Li4GeS4 (Pnma): calculated and measured properties

Density. Calculations give 2.26 g/cm³ with r²SCAN, 2.27 g/cm³ with r2SCANh and 2.3 g/cm³ with r2SCAN+rVV10. Experiment gives 2.255 g/cm³ (orthorhombic, X-ray density) and 2.248 g/cm³ (orthorhombic, X-ray density).

Band gap. Calculations give 2.56 eV with revPBE, 3.65 eV with HSE06, 4.09 eV with HISS, on the r2SCAN structure, 2.97 eV with r²SCAN, 2.37 eV with GGA-PBEsol, 2.47 eV with GGA-PBE, 2.39 eV with optB86b-vdW, 4.38 eV with PBE0, 3.96 eV with B3LYP, 3.16 eV with HLE17, on the r2SCAN structure, 2.86 eV with SCAN, 2.53 eV with AM05, 2.26 eV with LDA and 4.56 eV with r2SCAN0, on the r2SCAN structure. Measurements give 4.13 eV (orthorhombic).

Volume. Calculations give 18.49 Å³/atom with HSE06, 19.89 Å³/atom with RPBE, 18.12 Å³/atom with r2SCAN+D3, 17.43 Å³/atom with LDA, 19.67 Å³/atom with vdW-DF2, 18.25 Å³/atom with GGA-PBEsol, 18.67 Å³/atom with r²SCAN, 18.56 Å³/atom with vdW-DF-cx, 18.97 Å³/atom with GGA-PBE, 18.59 Å³/atom with PBE0, 19.03 Å³/atom with LAK, 18.39 Å³/atom with r2SCAN+D4, 19.32 Å³/atom with B3LYP and 18.71 Å³/atom with rVV10. Measurements give 18.59 Å³/atom (diffraction).